First-principles data

At the DFT-LDA level, Pt4NiCu5 (C2/m) shows a DOS near EF (about ±0.2 eV) of 0.993 states/eV per atom and a largest on-site spin moment of 0.005 Bohr magnetons.
At the HSE06+D3(BJ) level, C30H16N9 (P-1) (pressure: 1 GPa) shows a largest on-site spin moment of 0.093 Bohr magnetons.
According to DFT (PBEsol), MgP4O8 (P-1) has a median energy of optical transitions of 6.452 eV.
According to MS0, NbMoInC (P-3m1) has a computed band gap of 0.00 eV.
According to BEEF-vdW, VAgZn6 (P4/mmm) has an average volume per atom of 15.2 Å^3/atom.
According to r2SCAN+D3(BJ), 2H-niobium ditelluride (P6_3/mmc) has a computed band gap of 0.00 eV. Measurements on NbTe2 (C2/m) find a band gap of 0 eV (a metal, no gap).
At the vdW-DF-cx level, copper shows an average volume per atom of 11.5 Å^3/atom. Experiment gives it a volume of 11.50 Å³/atom (diffraction).
According to HISS+SOC, TaPt2Ni (Pmmn) has an average volume per atom of 14.2 Å^3/atom.
At the PET-OMAD-S (machine-learned potential) level, HfRuGe (P-6m2) (on the lattice of NbRuGe) shows a C44 of 49.03 GPa, a Poisson's ratio νH in the Hill approximation of 0.367, a longitudinal wave velocity of the polycrystalline aggregate of 5.011 km/s, a polycrystalline transverse sound velocity of 2.299 km/s and an elastic Debye temperature θD of 312.2 K.
At the TM level, MnFe6Ga6 (Immm) (remark: doubtful: it includes the strain energy of another functional's geometry) shows a formation energy of -0.22 eV atom⁻¹.
According to PBEsol+SOC, yttrium hexaboride (Pm-3m) (+3% uniaxial deformation along [111]) has a DOS near EF (about ±0.2 eV) of 0.120 states/eV per atom.
At the DFT (PBEsol) level, Ce3Pt4Ge2Si2 (Immm) (pressure: 3 GPa) shows a lattice parameter a of 3.936 Å, a unit cell dimension b of 4.166 Å, a lattice parameter c of 24.99 Å, a mass density of 11.36 g/cm^3, an average distance from each atom to its closest neighbor of 2.582 Å and a shortest Ge–neighbor distance in the first coordination shell of 2.436 Å.
At the DFT (r2SCAN) level, Ba3Ge4 (Cmmm) shows a lattice parameter a of 11.83 Å, a unit cell dimension b of 12.28 Å, a lattice parameter c of 12.17 Å, a mass density of 5.279 g/cm^3, an average distance from each atom to its closest neighbor of 2.922 Å and a shortest Ba–neighbor distance in the first coordination shell of 3.278 Å. In the lab, it shows a = 11.799, b = 12.21, c = 12.097 Å (diffraction, on the paper's own axes).
At the RPA@r2SCAN level, NiAuCu3In (P-6m2) shows a formation energy of -0.01 eV atom⁻¹.
According to HISS, FeSnPb (Ima2) (spins ferromagnetic) has a computed band gap of 0.00 eV.
According to DFT-LDA, MgHgCdS3 (P3m1) has a formation energy of -0.83 eV atom⁻¹.
At the DFT (PBEsol) level, neptunium monophosphide (Pm-3m) shows a DOS near EF (about ±0.2 eV) of 1.965 states/eV per atom, a Fermi-surface average of vF of 1.701 10⁵ m/s, a spin polarization ratio near the Fermi energy of 84.40 %, a shear modulus (VRH average) of 29.81 GPa, a Young's modulus (Voigt–Reuss–Hill average) of 82.56 GPa and a largest on-site spin moment of 3.663 Bohr magnetons. Experiment gives NpP (NaCl type, Fm-3m) an ordered moment of 2.3 μB (for Np, larger of two moments in 3+3- structure).
According to BEEF-vdW, ruthenium tetroxide (C2/c) (+2% (001) biaxial strain, out-of-plane dimension fixed) (remark: doubtful) has a harmonic average of the effective mass of holes over crystal directions of 5.856 m₀.
According to DFT (PBEsol), Er2NO (R-3m) (remark: not the ground state; doubtful: a reported test of magnetic order or of stability may not show what is said of it) has a net magnetic moment μ of 1.28 μB/atom.
According to MS-B86bl, Hf2ZrSe4Te2 (Cm) (remark: doubtful: it includes the strain energy of another functional's geometry) has a formation energy of -1.16 eV atom⁻¹.
At the DFT-LDA level, YAl6BN8 (P3m1) (remark: doubtful: it includes the strain energy of another functional's geometry) shows a formation energy of -1.51 eV atom⁻¹.
According to MS2, Sn3Pb2Si3 (P3m1) has a computed band gap of 0.00 eV.
At the BLYP level, Ag2Cu4Au3Sn3 (P3m1) (remark: doubtful: it includes the strain energy of another functional's geometry) shows a formation energy of 0.25 eV atom⁻¹.
According to DFT-LDA, Fe2Al3Ga (Fd-3m) (lattice fixed to that of Fe2Al3Si) has a DOS near EF (about ±0.4 eV) of 0.643 states/eV per atom.